Task: estimate the DFT (PBE) result for SiNb2N3 (P-3m1) (remark: doubtful: the k-mesh, or the interpolation on it, may be too coarse).
Answer: near-Fermi-level density of states (DOS, window half-width ≈ 0.2 eV) 0.420 states/eV per atom

Task: estimate the r2SCAN meta-GGA result for half-Heusler LuPtBi.
Answer: volume per atom 24.2 Å³/atom

Q: What does r²SCAN+D3(BJ) give for ordered Zr<sub>0.5</sub>Ti<sub>0.5</sub>Se<sub>2</sub> (P2/m, No. 10) (biaxially strained by +1.5% in the (100) plane)?
A: The longest Ti bond length in the first coordination shell is 2.588 Å and the out-of-plane strain ε<sub>⊥</sub> for the (100) orientation is -0.793 %.

Q: What does PET-OMat-S (machine-learned potential) give for PtNi<sub>3</sub>Si<sub>4</sub> (Pm, No. 6)?
A: The heat of formation is -0.52 eV per atom.

Task: estimate the GLLB-SC result for In<sub>3</sub>BP<sub>4</sub> (P-43m, No. 215) (at p = 1 GPa).
Answer: electron band mass 0.27 m_0

Q: What does DFT (PBE) give for CoNiSi<sub>4</sub> (I4<sub>1</sub>/amd, No. 141) (uniaxial strain ∥ [110]: +0.8%)?
A: The near-Fermi-level density of states (DOS, window half-width ≈ 0.4 eV) is 0.203 states/eV per atom, the energy difference ΔE with respect to the unstrained lattice is 0.548 meV per atom and the uniaxial stress (tension positive) is 1.748 GPa.

Task: estimate the DFT (PBEsol) result for InAlPSb (P3m1).
Answer: ρ<sub>calc</sub> 4.539 g/cc, mean nearest-neighbour distance 2.553 Å, a-axis length 4.203 Å, cell length c 7.043 Å and mean distance between the aluminum site and the 4 closest atoms 2.542 Å

Task: estimate the r2SCAN meta-GGA result for TiHfO4 (F-43m) (+1% biaxial strain in the (001) plane, other dimensions held).
Answer: energy difference ΔE with respect to the unstrained lattice 3.218 meV per atom and average in-plane normal stress (+ tensile, − compressive) 1.878 GPa

Task: estimate the DFT (PBEsol) result for WTeReS<sub>9</sub> (P3m1, No. 156).
Answer: heat of formation 0.20 eV per atom

Task: estimate the MACE-MPA-0+D3(BJ) (machine-learned potential) result for ordered Cd<sub>0.25</sub>Zn<sub>0.75</sub>Se (Cm, No. 8) (at p = 12 GPa).
Answer: volume per atom 20.9 Å³/atom

Task: estimate the PBE0 result for ordered BaZr<sub>0.5</sub>Ti<sub>0.5</sub>O<sub>3</sub> (P4/mmm, No. 123) (biaxially strained by +2% in the (100) plane).
Answer: calculated lowest direct band-gap energy E<sub>dir</sub> 4.371 eV

Q: What does RPBE give for Pt<sub>3</sub>Zn<sub>3</sub>Al<sub>2</sub> (R3m, No. 160)?
A: The volume per atom is 17.0 Å³/atom.

Task: estimate the PET-OMat-S (machine-learned potential) result for In<sub>2</sub>AlSb<sub>3</sub> (Imm2, No. 44).
Answer: Hill shear modulus 20.21 GPa, E<sub>Hill</sub> 51.83 GPa, ν<sub>VRH</sub> 0.282, estimated Vickers hardness (empirical correlation) 3.052 GPa, polycrystalline longitudinal sound velocity 3.641 km/s and speed of sound (shear waves, polycrystal) 2.006 km/s

Q: What does DFT (PBEsol) give for ordered In<sub>0.25</sub>Ga<sub>0.25</sub>Al<sub>0.5</sub>Sb (Pmm2, No. 25)?
A: The heat of formation is -0.10 eV per atom.

Task: estimate the DFT (PBE) result for LaLuAl2O6 (Pmma).
Answer: volume per atom 10.7 Å³/atom

Q: What does SevenNet-l3i5 (machine-learned potential) give for BaSr<sub>2</sub>MgGe<sub>2</sub>O<sub>8</sub> (P-3m1, No. 164) (biaxially strained by -3% in the (0001) plane)?
A: The volume per atom is 13.7 Å³/atom.

Task: estimate the r²SCAN+rVV10 result for beta-iron(II) selenide (P4/nmm, No. 129) (remark: doubtful: the cells may be in different spin or electronic states, so their differences needn't come from the stated change).
Answer: bulk modulus 44 GPa
In experiments on it, the bulk modulus is 30 GPa (tetragonal, high-pressure X-ray diffraction).

Task: estimate the DFT-LDA result for TaVN2 (P-3m1) (remark: doubtful: it includes the strain energy of another functional's geometry).
Answer: heat of formation -1.60 eV per atom

Q: What does SevenNet-0 (machine-learned potential) give for Hf<sub>2</sub>SnO<sub>6</sub> (I4/mmm, No. 139)?
A: The volume per atom is 11.2 Å³/atom.

Q: What does DFT (PBEsol) give for K<sub>2</sub>AgF<sub>4</sub> (potassium tetrafluoroargentate(II)) (I4/mmm, No. 139) (biaxially strained by +0.75% in the (110) plane)?
A: The volume per atom is 17.5 Å³/atom.
In the lab, unstrained K2AgF4 (Cmce) shows a volume of 17.95 Å³/atom (200 K, diffraction).

Q: What does PET-MAD-S 1.6 (machine-learned potential) give for Nb3TiN4 (P-6m2)?
A: The volume per atom is 10.6 Å³/atom.

Q: What does HSE06 hybrid DFT give for AgBi2S3Br (P21/m) (-2.4% uniaxial strain along [100])?
A: The calculated lowest direct band-gap energy E<sub>dir</sub> is 1.941 eV.

Q: What does DFT (PBEsol) give for ordered Au<sub>3</sub>Sn<sub>0.5</sub>Ge<sub>0.5</sub> (Pmm2, No. 25) (biaxially strained by -0.8% in the (001) plane)?
A: The near-Fermi-level density of states (DOS, window half-width ≈ 0.2 eV) is 0.287 states/eV per atom and the average in-plane normal stress (+ tensile, − compressive) is -0.717 GPa.

Task: estimate the DFT (PBEsol) result for Mg<sub>2</sub>CdO<sub>3</sub> (Immm, No. 71) (biaxially strained by -3% in the (001) plane).
Answer: volume per atom 10.3 Å³/atom

Task: estimate the DFT (PBEsol) result for MnCdTe<sub>2</sub> (R3m, No. 160) (ferromagnetic configuration).
Answer: magnetic moment per atom 1.25 Bohr magnetons per atom

Q: What does DFT (PBE) give for Ge3TiO8 (C2/m)?
A: The volume per atom is 10.0 Å³/atom.

Task: estimate the PBE+D3(BJ) result for InN (indium nitride) (F-43m, No. 216) ((001) in-plane biaxial strain of -3%, no out-of-plane cell relaxation).
Answer: lowest q = 0 optical phonon frequency ν<sub>opt</sub> (minus sign if imaginary) 489.2 cm^-1

Q: What does non-SCC DFTB (tight binding) give for 2H-SiC (P63mc) (started as wurtzite)?
A: The relative energy E<sub>rel</sub> (reference: R3m structure) is 12.11 meV per atom.

Task: estimate the r²SCAN+rVV10 result for a nanosheet of VSeTe.
Answer: VBM depth below vacuum 5.50 eV

Task: estimate the DFT (PBEsol) result for ordered Cd<sub>0.5</sub>Zn<sub>0.5</sub>Se<sub>0.5</sub>Te<sub>0.5</sub> (P3m1, No. 156) (biaxially strained by +0.5% in the (0001) plane) (remark: without LO-TO splitting).
Answer: top zone-centre optical mode 184 cm^-1

Task: estimate the PW91 result for ordered In<sub>0.5</sub>GaAl<sub>0.5</sub>Se<sub>3</sub> (R3, No. 146) (remark: doubtful: the k-mesh, or the interpolation on it, may be too coarse).
Answer: near-Fermi-level density of states (DOS, window half-width ≈ 0.2 eV) 0.013 states/eV per atom

Task: estimate the DFT (PBE) result for Al<sub>5</sub>GaN<sub>6</sub> (P31m, No. 157).
Answer: heat of formation -1.22 eV per atom